Compound & Symmetry & System & Method & Remark & Result & experiment \\
\hline
dibismuth tritelluride (Bi$_2$Te$_3$) & R$\bar{3}$m & nanosheet, 1 layer thick & PBEsol+D3(BJ) & - & calculated bandgap 1.16 eV & Bi2Te3 (R-3m): band gap = 0.1 eV (film, 2 layers, Scanning tunnelling spectroscopy) \\
Hf$_4$C$_3$N & Pm$\bar{3}$m & - & LDA & - & average volume per atom 11.8 Å³ per atom & - \\
SnSiGe2 & P3m1 & In substituting for Sn, 1 in 9 & PBE & - & mean density of states in a window of roughly ±0.4 eV centred on E$_F$ 0.130 states/eV per atom & - \\
MoTa$_3$O$_8$ & Cm & - & PBE & - & average volume per atom 13.4 Å³ per atom & - \\
disilver sulfide (Ag$_2$S) & Cmcm & (1 0 0) slab, t$_{film}$ = 9.3 Å & PBEsol & - & electron affinity 4.19 eV & Ag2S (P21/c): electron affinity = 3.66 eV \\
ordered GeS$_{0.4}$Te$_{0.6}$ & Cm & (0 1 0) slab, t$_{film}$ = 4.0 Å & HSE06@PBE & - & calculated minimum direct energy gap 2.002 eV & - \\
h-TiAl$_2$ & - & (1 0 0) slab, t$_{film}$ = 7.8 Å & PBEsol & - & surface energy 1.92 J m⁻² & - \\
Sc$_2$AlN$_3$ & P$\bar{3}$m1 & (10$\bar{1}$0) slab, t$_{film}$ = 10.7 Å & PBE & - & calculated minimum direct energy gap 1.039 eV & - \\
4H-carborundum & P6$_3$mc & Sb$_{\mathrm{Si}}$ defect (site 2 of 2), substitution level 1/16 & PBE & - & a 3.128 Å; lattice parameter c 10.21 Å; average of the 4 shortest interatomic distances from the doping site 2.079 Å; ΔV$_{atom}$/V$_{atom}$ 3.095 % & - \\
In$_8$O$_{11}$N & P1 & near configuration & r2SCANh+D4 & doubtful: the cells may differ in a second way, such as a distortion that only some of them made, so their differences needn't come from the stated change & calculated widest gap in the density of states around E$_F$ 1.723 eV; calculated gap between the highest occupied and lowest unoccupied levels 1.723 eV & - \\
WRuO$_4$ & P$\bar{4}$2$_1$m & (0 0 1) slab, t$_{film}$ = 5.7 Å & PBEsol & - & surface energy 1.73 J m⁻² & - \\
wurtzite zinc monosulfide & - & (10$\bar{1}$0) slab, t$_{film}$ = 13.3 Å & PBE & - & surface energy 0.38 J m⁻² & - \\